Calculated properties

HSE06 run on ZrSi2O6 [C2/c] finished: theoretical band gap = 6.8 eV
r²SCAN run on hexagonal LaAuCd [P-62m, hexagonal] finished: theoretical band gap = 0.0 eV
G0W0 with spin-orbit coupling run on CsSH [I4/m] finished: theoretical band gap = 6.0 eV
r2SCAN+rVV10 run on Sc2InS [P63/mmc] finished: theoretical band gap = 0.0 eV
evGW0 run on triclinic CaZrGeO5 [P-1, triclinic] finished: theoretical band gap = 6.8 eV
HSEsol run on Na2CuAs [Cmcm] finished: theoretical band gap = 1.2 eV
HSE06 run on trigonal Mg2In2S5 [P-3m1, trigonal] finished: theoretical band gap = 2.1 eV
DD-r2SCANH with spin-orbit coupling run on defect chalcopyrite HgIn2Te4 [I-4, tetragonal] finished: theoretical band gap = 1.1 eV [expt.: band gap 0.86 eV]
r²SCAN run on orthorhombic Zr2S3 [Fddd, orthorhombic] finished: theoretical band gap = 0.0 eV
HSE06 run on MgZn2Se3 [Imm2] finished: theoretical band gap = 2.8 eV
r²SCAN run on orthorhombic BaMgF4 (barium magnesium fluoride) [Cmc2_1, orthorhombic] finished: theoretical band gap = 8.0 eV [expt.: optical gap 9.5 eV (absorption onset from transmission and excitation spectra)]
r2SCAN+rVV10 run on orthorhombic Mg3MoN4 [Pmn2_1, orthorhombic] finished: theoretical band gap = 3.5 eV